Calculated properties

* BiSeI [Pnma], constrained to the BiSI lattice: PBEsol+D3 (remark: doubtful) hole mass (harmonic mean over directions) 0.390 m_e
* InAs, [001] axis strained uniaxially by -1%: PBE+D3(BJ)+SOC energy relative to the unstrained cell 0.370 meV/atom, uniaxial stress, positive in tension -0.415 GPa
* TiSiC2 [Cm], Pm site ordering, fraction of unlike pairs = 50%: PBE0 calculated band gap 2.8 eV
* ordered Ga0.5Al0.5P0.5Sb0.5 [Pmm2]: GGA-PBEsol longest distance from Sb to its first shell of neighbours 2.611 Å
* ordered Cd0.5Zn0.5Te [R3m]: MACE-MPA-0 (machine-learned potential) formation energy -0.5 eV per atom
* HfSiO4 [C2/m]: GGA-PBEsol formation energy -3.1 eV per atom [lab value: HfSiO4 (I41/amd): formation enthalpy -2050 kJ/mol (powder, 298 K, drop solution calorimetry)]
* TiWO5 [Pmc21]: GGA-PBEsol (remark: doubtful) hole mass (harmonic mean over directions) 4.088 m_e
* ZnBi [Pbca], (001)-plane biaxial strain: +4.5%: GGA-PBEsol lattice constant a 6.666 Å, lattice constant b 8.304 Å, lattice constant c 7.924 Å, density 8.310 g/cm³, mean distance to the nearest neighbour 2.711 Å, shortest distance from Bi to its first shell of neighbours 2.767 Å
* γ-TiAl: r²SCAN density of states within about 0.2 eV of the Fermi level 0.796 states/eV per atom
* HfTaCN [P3m1]: GGA-PBEsol density 14.31 g/cm³, mean distance to the nearest neighbour 2.217 Å, lattice constant a 3.096 Å, lattice constant c 5.388 Å, mean distance from the Ta site to its 6 nearest neighbours 2.215 Å
* SnZnO2 [Pm], under an applied pressure of 6 GPa: DFT-LDA volume 13 Å³ per atom
* ordered GaP0.2As0.8 [R3m]: PET-MAD-S 1.6 (machine-learned potential) (remark: without LO-TO splitting) highest zone-center phonon frequency 356 cm⁻¹